Simulation summary

We ran MACE-MPA-0 (machine-learned potential) on LaAg2Al2 in I4/mmm (+3% uniaxial strain along [110], other dimensions held) and found that its energy relative to the unstrained cell is 6.563 meV/atom and its uniaxial stress, positive in tension is 3.110 GPa. We ran DFT-PBEsol on RbKAu₂Se₂ in P3̄m1, No. 164 and found that its lowest optical phonon at the zone centre (negative if imaginary) is 33.17 cm⁻¹. We ran DFT (r2SCAN) on GeSiC in P3m1, No. 156 (ε_[0001] = -2%, uniaxial) and found that its lattice constant a is 3.370 Å, its lattice constant c is 8.500 Å, its density is 4.478 g/cm³, its mean distance to the nearest neighbour is 1.959 Å, its shortest distance from Ge to its first shell of neighbours is 1.961 Å and its longest distance from Ge to its first shell of neighbours is 2.046 Å. We ran r2SCAN+SOC on Al₃GaC₂O₂ in Fmm2, No. 42 (ε_[010] = +1.6%, uniaxial) and found that its computed smallest direct gap is 1.740 eV. We ran DFT-PBEsol on BaLaS₂F in P4/nmm, No. 129 (-1% isotropic strain within the (100) plane) (remark: without LO-TO splitting) and found that its highest zone-center phonon frequency is 370 cm⁻¹. When LaTaC2 in R-3m is calculated with DFT (r2SCAN), the volume is 14.6 Å³ per atom. We ran DFT-PBEsol on CdBeSSe in Pmn2₁, No. 31 ((001) in-plane biaxial strain of +2.4%, no out-of-plane cell relaxation) (remark: without LO-TO splitting) and found that its highest zone-center phonon frequency is 533 cm⁻¹. When Al₄Te₃SeAt₄ in P1, No. 1 (2 GPa) is calculated with rVV10, the computed smallest direct gap is 0.895 eV. We ran DFT-PBEsol on HfNb₂Au in P4/mmm, No. 123 (remark: without LO-TO splitting) and found that its highest zone-center phonon frequency is 175 cm⁻¹. When Sr₂MoWO₆ in P1̄, No. 2 is calculated with DFT-PBEsol, the volume is 12.4 Å³ per atom. When Al₂NP in P3m1, No. 156 is calculated with DFT-PBEsol, the formation energy is -0.71 eV per atom. When Mg₃PtAl₃Si₂ in P6̄2m, No. 189 is calculated with TM, the density of states within about 0.2 eV of the Fermi level is 0.223 states/eV per atom. We ran DFT-PBEsol on ordered Sc₀.₅In₀.₅N in I4₁/amd, No. 141 and found that its hole mass (harmonic mean over directions) is 0.555 m_e, its shear modulus (Hill average) is 114.2 GPa, its Young's modulus (Hill average) is 286.5 GPa, its elastic constant C11 is 310.3 GPa and its elastic constant C12 is 124.4 GPa. When KGeP in P3m1 is calculated with r2SCAN-L (remark: doubtful), the mean electron effective mass is 0.30 electron masses. We ran hybrid DFT (HSE06) on Ca₂NH in P3̄m1, No. 164 and found that its volume is 16.3 Å³ per atom. When Ca2NH (Fd-3m) is measured, the volume is 16.28 Å³/atom (293 K, diffraction). We ran DFT (r2SCAN) on SrEuIr₄Ge₄ in Cmmm, No. 65 and found that its volume is 18.7 Å³ per atom. When PtB in P4/nmm is calculated with HSEsol, the computed band gap is 0.00 eV. We ran SevenNet-0 (machine-learned potential) on ZrNb₂Si₂C₅ in P3m1, No. 156 (remark: doubtful: the cell is unstable against strain in DFT) and found that its elastic constant C44 is 27.20 GPa, its Poisson's ratio (Hill average) is 0.385, its longitudinal speed of sound in a polycrystal is 7.305 km/s, its transverse speed of sound in a polycrystal is 3.156 km/s and its elastic Debye temperature is 450.7 K. We ran DFT (r2SCAN) on Al2PSb in I-42d and found that its lowest optical phonon at the zone centre (negative if imaginary) is 91.25 cm⁻¹, its mean lattice thermal conductivity at 300 K is 30.53 W/(m K), its lattice thermal conductivity across the c axis at 300 K is 31.14 W/(m K), its lattice thermal conductivity along the c axis at 300 K is 29.31 W/(m K) and its mean lattice thermal conductivity at 300 K with a single isotope of each element is 30.93 W/(m K). When Ta₂Pb in Cmcm, No. 63 is calculated with DFT (r2SCAN) (remark: without LO-TO splitting), the highest zone-center phonon frequency is 168 cm⁻¹. We ran rMGGAC on LiBa₂NS in P4/mmm, No. 123 (remark: doubtful: so small a gap may close between the k-points) and found that its computed band gap is 0.08 eV. When LaAgCu4 in F-43m is calculated with PET-OMat-S (machine-learned potential), the lowest optical phonon at the zone centre (negative if imaginary) is 90.16 cm⁻¹. When Cs3At2IBr3Cl3 in Cm is calculated with DFT (r2SCAN), the volume is 39.5 Å³ per atom. We ran TM on Hf₂OSe in R3m, No. 160 and found that its volume is 15.1 Å³ per atom.